Calculated properties

Within r2SCAN meta-GGA, Sc6MgB8N3 (P-3m1, No. 164) (spin-orbit: if heavy) is found to have a 300 K resistivity of 8-nm-wide square nanowires from r2SCAN, corrected for spin-orbit interaction where applicable of 27.3 μΩ-cm.

Sb2Se5 (Ama2, No. 40) was studied in r2SCAN meta-GGA, where its electronic contribution to the dielectric constant from r2SCAN equals 8.64.

Within r2SCAN meta-GGA, the Mg3Rh4Al (110) surface (Im-3m, No. 229) is found to have a surface energy of 1.8 J/m2.

Within Eliashberg theory (on r²SCAN's linear response, with PBEsol's spin-orbit correction), Hf3Si2 (P4/mbm, No. 127) (spin-orbit: if heavy) is found to have a superconducting critical temperature Tc from the isotropic Eliashberg equations of 0.3 K, an anisotropic Eliashberg Tc (r2SCAN, with any spin-orbit correction) of 0.4 K, a λe-ph of 0.39, a logarithmic average phonon frequency ω_log in r2SCAN, including any spin-orbit correction of 17.6 meV, a r2SCAN electronic specific heat coefficient γ, including any spin-orbit correction of 11.11 mJ/(mol K²) and an intrinsic London penetration depth from r²SCAN, with any correction for spin-orbit coupling of 68 nm.

Within r2SCAN meta-GGA, the (001) surface of Zr3CdO (Cmcm) is found to have a surface energy of 1.7 J/m2.

CuHgZnAlTe4 (I-4, No. 82) was studied in r²SCAN+rVV10, where its G-modulus equals 22 GPa and its elastic modulus (E) equals 58 GPa.

the Li2IrSi3 (11-20) surface (P6_3/mmc, No. 194) was studied in r2SCAN meta-GGA, where its surface energy equals 1.1 J/m2.

Within r²SCANh, Al11O15N (P1, No. 1) is found to have a formation energy of -3.2 eV/atom.

MnPdO4 (P2/m, No. 10) was studied in r²SCAN+U, where its maximum local magnetic moment equals 2.57 Bohr magnetons, its μ_0M_s equals 0.00 T and its min(E_non-FM) − EFM equals -5 meV per magnetic atom.

BaSrSi (Pnma, No. 62) was studied in r2SCAN meta-GGA, where its density ρ equals 3.87 g/cm3, its decomposition energy ΔEd (compound minus competing phases) equals -16 meV/atom and its E_coh equals 3.31 eV/atom.

The (100) surface of TiSnF6 (C2) was studied in DFT (PBEsol), where its surface energy equals 0.1 J/m2.

Co4Zn9 (I-43m, No. 217) was studied in r2SCAN meta-GGA, where its maximum local magnetic moment equals 1.85 Bohr magnetons, its μ_0M_s equals 0.44 T, its spin polarization ratio at the Fermi energy (absolute value) equals 24 % and its min(E_non-FM) − EFM equals 15 meV per magnetic atom.

The (102) surface of Mg5Si3 (I4/mcm) was studied in DFT (PBEsol), where its surface energy equals 0.8 J/m2.

SrLu2H4O2 (I4/mmm, No. 139) was studied in r2SCAN meta-GGA (remark: or more), where its maximum directional electron effective mass equals 50 m_0.

CuGa2Al2 (I4/mmm, No. 139) was studied in vdW-DF-cx, where its density ρ equals 5.54 g/cm3, its decomposition energy ΔEd (compound minus competing phases) equals 102 meV/atom and its density of states at the Fermi level equals 0.33 per eV per atom.

LiHoMgWN4 (Pc) was studied in r2SCAN meta-GGA, where its electronic contribution to the dielectric constant from r2SCAN equals 5.24.

zircon-type NbBO4 (temperature: 300) was studied in r2SCAN meta-GGA, where its κL,c(300 K) from DFT (r2SCAN) + phonon BTE equals 46.19 W m⁻¹ K⁻¹ and its lattice heat conductivity over linear thermal expansivity (λ_lat/α) at room temperature with the r2SCAN functional equals 11.58 MW/m.

Within r²SCANh, Rb4Hf4Ge3O16 (P1, No. 1) is found to have a calculated energy band gap of 4.7 eV.

Within r2SCAN meta-GGA, PtSe (P4_2/mmc, No. 131) is found to have a net magnetization of 0.0 Bohr magnetons per atom.

Cu6AsSe (P4mm) (spin-orbit: if heavy) was studied in r2SCAN meta-GGA, where its 300 K resistivity of 8-nm-wide square nanowires from r2SCAN, corrected for spin-orbit interaction where applicable equals 30.9 μΩ-cm.

ZnSeO3 (Pnma, No. 62) was studied in HSE06 hybrid DFT, where its calculated direct gap Eg^dir equals 5.40 eV and its calculated Eg^SOC equals 5.19 eV.

Zn3AsP (Pmm2, No. 25) was studied in r²SCAN+rVV10, where its formation energy equals -0.2 eV/atom.

Within r2SCAN meta-GGA, SrRhSi3 (I4mm, No. 107) is found to have a density ρ of 5.04 g/cm3, a decomposition energy ΔEd (compound minus competing phases) of -1 meV/atom, an E_coh of 4.87 eV/atom and a density of states at the Fermi level of 0.34 per eV per atom.

La2GeI2 (R-3m, No. 166) was studied in r²SCAN+D4, where its bulk modulus K equals 21 GPa.

Within r²SCAN+rVV10, Cu2Ga4Te7 (C2, No. 5) is found to have a bulk modulus K of 44 GPa.

Within r²SCAN+rVV10, ordered Cd0.875Zn0.125Te (F-43m, No. 216) is found to have a formation energy of -0.5 eV/atom.

SiC (P6_3, No. 173) was studied in HSE06 hybrid DFT, where its formation energy equals -0.2 eV/atom. When SiC (β, cubic, F-43m) is measured, the formation enthalpy is -65.3 kJ/mol (298 K).

SrP3 (C2/m, No. 12) was studied in HSE06 with spin-orbit coupling, where its E_inv (HSE06, negative for inverted bands) equals 0.31 eV, its SOC-included electronic gap at the HSE06 level equals 0.31 eV and its topological energy gap from the HSE06 hybrid functional equals 0.00 eV.

In5Ga3Te20 (I-4) was studied in r²SCAN+rVV10, where its formation energy equals -0.3 eV/atom.

Within PBE0, SrAcGaTiO6 (R3) (no spin) is found to have a volume of 12 Å^3/atom.

Sr9Mg4AgBi9 (Pmc21) was studied in r²SCAN+rVV10, where its bulk modulus K equals 35 GPa.

ZrW2O8 (C2/c) was studied in vdW-DF3-opt2, where its volume equals 13 Å^3/atom. When ZrW2O8 (P213) is measured, the volume is 17.44 Å³/atom (diffraction).